{"formula": "orthorhombic TbBiSe₃", "sg": "Pnma", "xc": "r²SCAN+rVV10", "E_f [eV per atom]": -1.3}
{"formula": "tetragonal Cu₂ZnSiTe₄", "sg": "I4̄", "xc": "r2SCAN meta-GGA", "E_f [eV per atom]": -0.2}
{"formula": "rhombohedral Mg₅SeS₄", "sg": "R3̄m", "xc": "HSE06 hybrid DFT", "E_f [eV per atom]": -1.5}
{"formula": "orthorhombic BaBeF₄", "sg": "Pnma", "xc": "r2SCAN meta-GGA", "E_f [eV per atom]": -3.9}
{"formula": "monoclinic AlF₃", "sg": "C2/m", "xc": "r2SCAN meta-GGA", "E_f [eV per atom]": -3.8, "lab value": "AlF3 (hexagonal, R-3c): formation enthalpy -1504.1 kJ/mol (298 K)"}
{"formula": "monoclinic Sc₇In₈HfSe₁₆", "sg": "C2/m", "xc": "HSEsol", "E_f [eV per atom]": -1.3}
{"formula": "tetragonal Sr₄As₂O", "sg": "I4/mmm", "xc": "r2SCAN meta-GGA", "E_f [eV per atom]": -1.9}
{"formula": "CaTm2O4", "sg": "Cmcm", "xc": "r2SCAN meta-GGA", "E_f [eV per atom]": -3.7}
{"formula": "orthorhombic Ca₃CuAg₂", "sg": "Pnma", "xc": "r²SCAN+rVV10", "E_f [eV per atom]": -0.2}
{"formula": "tetragonal Na₂BrCl", "sg": "P4/mmm", "xc": "r2SCAN meta-GGA", "E_f [eV per atom]": -1.9}
{"formula": "orthorhombic HfZrGe₄", "sg": "Amm2", "xc": "DFT (PBEsol)", "E_f [eV per atom]": -0.6}
{"formula": "orthorhombic V₅Ge", "sg": "Cmmm", "xc": "DFT-LDA", "E_f [eV per atom]": -0.2}
{"formula": "monoclinic GaB₁₅As₈P₈", "sg": "C2", "xc": "r²SCANh", "E_f [eV per atom]": -0.3}
{"formula": "trigonal Ba₇Nb₄MoO₂₀", "sg": "P3m1", "xc": "r2SCAN meta-GGA", "E_f [eV per atom]": -3.1}
{"formula": "tetragonal Mg₄ZnO₅", "sg": "I4/m", "xc": "r²SCAN+rVV10", "E_f [eV per atom]": -2.7}
{"formula": "trigonal Na₂Zn₂Mo₂O₉", "sg": "P3̄c1", "xc": "HSE06 hybrid DFT", "E_f [eV per atom]": -1.9}
{"formula": "B2 ScZn", "sg": "Pm-3m", "xc": "r²SCAN+rVV10", "E_f [eV per atom]": -0.4, "lab value": "formation enthalpy -83 kJ/mol (298 K, high-temperature direct synthesis calorimetry)"}
{"formula": "tetragonal Na₂CdSnS₄", "sg": "I4̄", "xc": "r²SCAN+rVV10", "E_f [eV per atom]": -0.9}
{"formula": "cubic YCu₄Ag", "sg": "F4̄3m", "xc": "r2SCAN meta-GGA", "E_f [eV per atom]": -0.2}
{"formula": "tetragonal Ca₃MgSe₄", "sg": "P4/mmm", "xc": "r²SCAN+rVV10", "E_f [eV per atom]": -2.1}
{"formula": "rhombohedral BiMg₈Sc₁₅O₃₂", "sg": "R3̄m", "case": "without spin polarization", "xc": "r²SCAN0", "E_f [eV per atom]": -3.5}
{"formula": "monoclinic ScMoO₄", "sg": "C2/m", "xc": "r2SCAN meta-GGA", "E_f [eV per atom]": -2.8}
{"formula": "tetragonal Ni₄Cu₅", "sg": "I4/mmm", "xc": "r²SCAN+rVV10", "E_f [eV per atom]": 0.0}
{"formula": "orthorhombic ThRu₂P₂", "sg": "Pnma", "xc": "r2SCAN meta-GGA", "E_f [eV per atom]": -1.1}